Calculated properties

We ran PBEsol on ordered Mg₀.₅Zn₀.₅O (P4/mmm) (-3% uniaxial strain along [110]) and found that its volume is 9.5 Å³/atom.

We ran MACE-MPA-0 (machine-learned potential) on ordered Hf₁.₅Zr₀.₅CN (Pm) (-0.5% uniaxial strain along [001]) and found that its volume is 12.1 Å³/atom.

We ran PBE on Nb₃Ru₂NiC₃ (Pmma) and found that its volume is 11.7 Å³/atom.

We ran PBE on Li₂TaVO₆ (R3) (+1% uniaxial strain along [0001]) and found that its volume is 10.4 Å³/atom.

We ran PBEsol on ordered Ta₀.₅Nb₀.₅P (Imm2) (-1% uniaxial strain along [010]) and found that its volume is 15.4 Å³/atom.

We ran PBEsol on hafnium(IV) silicate (F-43m) (-1.5% biaxial strain in the (001) plane) and found that its volume is 22.7 Å³/atom. Experimentally, unstrained HfSiO4 (I41/amd) has a volume of 10.73 Å³/atom (diffraction).

When HgGeO₃ (R32) (-3% biaxial strain in the (0001) plane) is calculated with PET-MAD-S 1.6 (machine-learned potential), the volume is 11.3 Å³/atom.

We ran vdW-DF on Zn₅Sn₇ (I4mm) and found that its volume is 26.1 Å³/atom.

When InGa7P8 (P3m1) is calculated with PET-MAD-S 1.6+D3(BJ) (machine-learned potential), the volume is 20.6 Å³/atom.

We ran PBEsol on AgSb₂ (P2₁/c) and found that its volume is 28.7 Å³/atom.

We ran PBE on Ge₃C (P2/m) (-1.2% biaxial strain in the (001) plane) and found that its volume is 18.0 Å³/atom.

When InScAl₂Se₆ (Cm) is calculated with LDA, the volume is 23.1 Å³/atom.

We ran PET-OMAD-S (machine-learned potential) on B2 YZn and found that its volume is 21.8 Å³/atom. As measured, it has a volume of 22.56 Å³/atom (diffraction).

When Li3Ti8O16 (P-4m2) is calculated with CHGNet 0.3.0 (machine-learned potential), the volume is 11.2 Å³/atom.

When platinum disulphide (P-3m1) (+1% biaxial strain in the (0001) plane) is calculated with GFN1-xTB (tight binding), the volume is 16.2 Å³/atom. In the lab, unstrained PtS2 (P-3m1) shows a volume of 18.26 Å³/atom (diffraction).

When RuIrO₄ (Cmmm) (-0.8% biaxial strain in the (010) plane) is calculated with r2SCAN, the volume is 10.5 Å³/atom.

When galena (lead monosulfide) (at 1 GPa) is calculated with MACE-MPA-0 (machine-learned potential), the volume is 26.7 Å³/atom. When PbS (Fm-3m) at ambient pressure is measured, the volume is 26.15 Å³/atom (diffraction).

We ran PBEsol on Ga₃BAs₃Sb (Cm) and found that its volume is 21.8 Å³/atom.

When Au3Cu3In2 (Amm2) is calculated with r2SCAN, the volume is 16.5 Å³/atom.

When defect chalcopyrite CdGa2Se4 (I-4) is calculated with AM05, the volume is 25.9 Å³/atom. In the lab, it shows a volume of 25.28 Å³/atom (diffraction).

We ran PET-OMAD-S (machine-learned potential) on ordered Al₀.₅Ga₀.₅Bi (P4/mmm) and found that its volume is 24.8 Å³/atom.

When Pb3ZrNb2O9 (P4/mmm) is calculated with PET-OMat-S (machine-learned potential), the volume is 14.2 Å³/atom.

When Ti3SiO8 (C2/m) is calculated with GFN1-xTB (tight binding), the volume is 8.9 Å³/atom.

When Ba₃Au₂ (R-3) (at 2 GPa) is calculated with PET-OMat-S (machine-learned potential), the volume is 36.4 Å³/atom.